Simulation summary

| formula | space group | system | experiment | functional | remark | cell volume per atom [A^3/atom] |
|---|---|---|---|---|---|---|
| Zr2SSeTe2 | P3m1 | +0.5% strain applied along the [11-20] axis | - | HSE06+D3(BJ) | - | 25 |
| In4GaP4Sb | Imm2 | at 3 GPa | - | r²SCAN+SOC | - | 25 |
| Zn6STe5 | C222 | - | - | PET-OMAD-S (machine-learned potential) | - | 26 |
| ZrCaF6 | R-3 | - | - | PET-OMAD-S (machine-learned potential) | - | 19 |
| MgZrF6 | Fm-3m | - | - | DFT (r2SCAN) | - | 16 |
| NbLaBa2O6 | I4/m | - | NbLaBa2O6 (C2/m): volume = 15.61 Å³/atom (300 K, diffraction) | DFT-PBEsol | - | 16 |
| Si3GeN4O2 | P1 | - | - | r²SCAN+D3(BJ)-ATM | - | 12 |
| Rb2CdCl4 | I4/mmm | - | - | DFT (r2SCAN) | - | 32 |
| SnGeSi | Imm2 | - | - | DFT (r2SCAN) | - | 26 |
| MoVP2 | Pmc2_1 | - | - | hybrid DFT (HSE06) | - | 14 |
| Cu2Ni3La | P6/mmm | -2.4% biaxial strain parallel to (0001) | - | r²SCAN+SOC | - | 14 |
| Bi2S2Te | C2/m | - | - | rVV10 | doubtful: it relaxed to a cell whose proportions differ from the given one's by over 8% | 30 |
| Al2In3PSb4 | R3m | +1% biaxial strain parallel to (0001) | - | DFT-PBEsol | - | 31 |
| AlGa3N3As | Pm | -1.2% biaxial strain parallel to (001) | - | SevenNet-0 (machine-learned potential) | doubtful: it relaxed to a cell whose proportions differ from the given one's by over 8% | 14 |
| ZnCuTiMg | F-43m | +1% biaxial strain parallel to (110) | - | SevenNet-l3i5 (machine-learned potential) | - | 16 |
| MoNbW8 | P-1 | -4.5% biaxial strain parallel to (001) | - | DFT-PBEsol | - | 15 |
| Sr2Ga2Al2TeS7 | Cm | +2.4% uniaxial strain along [100] | - | DFT-PBEsol | - | 24 |
| ordered WSi0.5Ge1.5 | Amm2 | - | - | SCAN | - | 14 |
| ordered Sc0.6Ga0.4N | R-3m | - | - | DFT-PBEsol | - | 10 |
| ScNbSn | P4/nmm | - | - | DFT (r2SCAN) | - | 22 |
| Ir4ScY3 | P4/mmm | - | - | DFT (r2SCAN) | - | 19 |
| BiPdBaO6 | P312 | - | - | DFT (r2SCAN) | - | 16 |
| beta-SrBr2 | Fm-3m | - | SrBr2 (P4/n): volume = 32.22 Å³/atom (diffraction) | DFT (LDA) | - | 31 |
| PdFe4Zr | F-43m | - | - | MACE-MPA-0 (machine-learned potential) | - | 14 |